crystal; symmetry; case; lab value; theory; remark; result
Au8CuGe2; C2/m; -; -; hybrid DFT (HSE06); doubtful: it includes the strain energy of another functional's geometry; energy of formation 0.07 eV/atom
SrCoRuGe2; I-4m2; substitutional platinum impurity at the cobalt site, on 1 of 5 sublattice sites; -; DFT (LDA); doubtful: it includes the strain energy of another functional's geometry; substitution energy -1.16 eV
MnRh2Si; Fm-3m; -; -; DFT (LDA); -; net moment 1.11 μB/atom
In2Al2BAs3P2; Cm; -; -; hybrid DFT (HSE06); -; "mean distance from P to its nearest neighbour 2.114 Å; mean distance from As to its nearest neighbour 2.312 Å"
B2 VRu; -; substitutional indium impurity at the vanadium site, In doping level: 12.5%; -; DFT (r2SCAN); -; "lattice constant a 3.025 Å; mean distance from the doped site to its 8 nearest neighbours 2.703 Å; change in volume per atom 3.956 %"
MgRu2Sn2; P4/mbm; -; -; hybrid DFT (HSE06); -; density of states within about 0.2 eV of the Fermi level 0.299 states/eV per atom
ordered Mg2Al0.5Ga1.5Te2Se3; Cm; -; -; rev-vdW-DF2; -; volume 25.9 Å³/atom
ordered TiSbTe0.25Se0.75; C2; -; -; DFT (PBEsol); -; energy of formation -0.66 eV/atom
BaLaNO; R3m; (11-20) surface, 5.7 Å thin film; -; r2SCAN+rVV10; -; calculated smallest direct gap 0.936 eV
BaAu2SiSe4; I222; (001) surface, 4.1 Å thin film; -; PET-OMAD-S (machine-learned potential); -; surface energy 0.28 J/m2
hafnium disulfide (HfS2); Fd-3m; -; HfS2 (CdI2-type layered hexagonal, P-3m1): band gap = 2.01 eV (single crystal, 300 K, optical absorption); WC; -; calculated band gap 0.42 eV
CrB; Cmcm; (100) surface, 5.8 Å film; -; hybrid DFT (HSE06); doubtful: it includes the strain energy of another functional's geometry; surface energy 4.52 J/m2
PtSn4; Ccce; -; -; WC; doubtful; density of states within about 0.4 eV of the Fermi level 0.402 states/eV per atom
Rb3LuSc2Po6; C2/m; -; -; DFT (r2SCAN); -; "hole mass (harmonic mean over directions) 0.243 m_e; shear modulus (Hill average) 17.06 GPa; Young's modulus (Hill average) 42.55 GPa; energy of mixing from RbScPo2 and RbLuPo2 in the R-3m structure 1.652 meV/atom; Poisson's ratio (Hill average) 0.247; longitudinal speed of sound in a polycrystal 2.790 km/s"
boron monoselenide (BSe); P-3m1; -; -; DFT (LDA); -; volume 16.0 Å³/atom
Ba2PdAg3Sb4; P-4m2; neutral hydrogen interstitial, periodic cell with 30 atoms; -; HISS; doubtful; density of states within about 0.4 eV of the Fermi level 0.297 states/eV per atom
Hf6Zr2N; Fm-3m; neutral zirconium vacancy defect, 36 atoms per supercell, pure elements as reference; -; DFT (r2SCAN); doubtful; defect formation energy 2.79 eV
ZrTa3W8; P3m1; -; -; EAM (force field); -; bulk modulus 231 GPa
ZrNi4P2; P42/mnm; neutral nickel-on-phosphorus antisite defect, periodic cell with 28 atoms; -; DFT (r2SCAN); -; "mean outward shift of the defect site's first shell of neighbours 0.077 Å; largest shift of a host atom 0.090 Å"
BaAg5Zn2; Immm; (010) surface, 11.4 Å thin film; -; DFT (r2SCAN); -; "mean distance to the nearest neighbour 2.698 Å; distance between the film's outermost nuclei 10.12 Å; shortest distance between two atoms 2.530 Å"
RhPd3Ge4; Pm; neutral palladium self-interstitial, 32 atoms per supercell, pure elements as reference; -; hybrid DFT (HSE06); doubtful: it includes the strain energy of another functional's geometry; defect formation energy 0.57 eV
Na4CdAs2; R-3m; -; -; PET-MAD-S 1.6 (machine-learned potential); -; volume 28.1 Å³/atom
TeAsCl; -; neutral chlorine vacancy defect in a sheet, periodic cell with 36 atoms; -; SCAN+rVV10; doubtful; ionization energy 5.70 eV
Li8TeSe3O16; P2; neutral lithium vacancy defect (site 5 of 5), periodic cell with 28 atoms; -; DFT (LDA); doubtful: the cell, or its vacuum, may be too small for this result; largest spin moment on one atom 0.301 μB